Compound	Space group	System	Theory	Remark	Result	experimental value
SbBN<sub>2</sub>	P-3m1, #164	point defect C<sub>N</sub> (next to 3 B), 1/16 substitution	rev-vdW-DF2	-	lattice constant a 2.876 Å; lattice constant c 15.60 Å; mean distance from the doped site to its 3 nearest neighbours 1.705 Å; change in volume per atom -0.691 %	-
In<sub>2</sub>SeS	P3m1, #156	2D form, 1-layer-thick film	PBEsol+D3(BJ)	-	theoretical band gap 1.66 eV	-
NaBi3	Pm-3m	-	MACE-MPA-0 (machine-learned potential)	-	volume 30.6 Å³ per atom	-
NbSeSBr2	C2/m	two-dimensional structure, thickness of 2 layers	revPBE	-	theoretical smallest direct gap 1.184 eV	-
cerium monosilicide (CeSi)	Pnma, #62	(001) slab, 5.9 Å thick film	PET-OMat-S (machine-learned potential)	-	surface energy 0.98 J/m²	-
Cd2HgTe3	I-4m2	neutral Cd interstitial, 30-atom cell, from the pure elements	DFT-LDA	-	formation energy 0.90 eV	-
Si<sub>2</sub>CGe	P3m1, #156	-	PBEsol+D3(BJ)	-	density of states within about 0.4 eV of the Fermi level 0.196 states/eV per atom	-
α-diplatinum silicide	-	-	GGA-PBEsol	-	lattice constant a 3.930 Å; lattice constant c 5.943 Å; density 15.13 g/cm³; mean distance to the nearest neighbour 2.464 Å; shortest distance between two atoms 2.464 Å	a = 3.948, c = 5.963 Å (diffraction), density 15.196 g/cm³ (α, ZrH2 type, at 34 at.% Si, X-ray density)
HfZr2N3	P21/m	-	GGA-PBE	-	theoretical band gap 0.00 eV	-
InTe	-	sheet	HSE06 hybrid DFT	-	electron affinity 3.45 eV	-
rock-salt ScN	Fm-3m	neutral Li interstitial, 32-atom cell	r2SCAN meta-GGA	-	density of states within about 0.4 eV of the Fermi level 0.081 states/eV per atom	-
PbSnSeTe	R3m	(11-20) surface, 6.6 Å film	DFT-LDA	-	ionization energy 4.64 eV	-
Cd<sub>3</sub>ZnS<sub>2</sub>Te<sub>2</sub>	Cmm2, #35	-	GGA-PBEsol	-	transverse speed of sound in a polycrystal 1.789 km/s; elastic Debye temperature 198.2 K	-
HfVSe4	C2/m	sheet, 1 layer	PBE+D3(BJ)	-	work function 5.34 eV	-
K<sub>4</sub>HgAsP	R3m, #160	-	GGA-PBEsol	-	hole mass (harmonic mean over directions) 2.013 m_e; highest zone-centre vibration of the computed cell 326.0 cm⁻¹; energy of mixing from K4HgAs2 and K4HgP2 in the R-3m structure 0.985 meV/atom	-
KLiSnN2	P-4m2	-	GGA-PBEsol	doubtful	static dielectric constant 10.7	-